Calculated properties

## rock-salt SmS (space group Fm-3m), valence configuration includes 4f
r2SCAN+rVV10 results
incompressibility: 60 GPa
measured: bulk modulus = 47 GPa (cubic)

## alpha-Zr (space group P6_3/mmc)
HSE06 results
incompressibility: 99 GPa
measured: bulk modulus = 89 GPa

## hexagonal ZnS
PBE0 results
incompressibility: 76 GPa
measured: bulk modulus = 76.4 GPa (single crystal)

## body-centered cubic W
RPBE results
incompressibility: 295 GPa
measured: bulk modulus = 323 GPa (bcc)

## aragonite-type SrCO3
r2SCAN+D3 results
incompressibility: 68 GPa
measured: bulk modulus = 64 GPa (Brillouin scattering)

## tetragonal TlInSe2 (space group I4/mcm)
MS2 results
incompressibility: 28 GPa

## hexagonal ReB2 (space group P6_3/mmc)
r2SCAN results
incompressibility: 354 GPa
measured: bulk modulus = 334 GPa

## α-Ti3SiC2
BEEF-vdW results
incompressibility: 186 GPa
measured: bulk modulus = 206 GPa (diamond-anvil cell XRD)